First-principles data

formula	symmetry	case	experiment	method	V/N [Å³ per atom]
L12 VPd3	-	ε_[001] = +3%, uniaxial	unstrained VPd3 (I4/mmm): volume 14.34 Å³/atom (diffraction)	PET-OMat-S (machine-learned potential)	14.9
WNi	Pmma	-	-	DFT (PBEsol)	12.9
Ni5Cu4In2Sb	P3m1	-	-	DFT (PBEsol)	13.1
Ba2Cu4Sn3Bi	P-4m2	-2% isotropic strain within the (100) plane	-	HSE06 hybrid DFT	23.8
WMoRuIr5	Pmm2	-	-	r2SCAN meta-GGA	14.4
C6H6N2OS2	P21	pressurized to 1 GPa	C6H6N2OS2 (P21) at ambient pressure: volume 11.79 Å³/atom (203 K, diffraction)	HSE06+D3(BJ)	10.6
NbS2 (niobium disulphide)	Pa-3	-	-	DFT-LDA	17.8
Cs2InBiI6	Fm-3m	-1.5% isotropic strain within the (111) plane	-	r2SCAN meta-GGA	49.1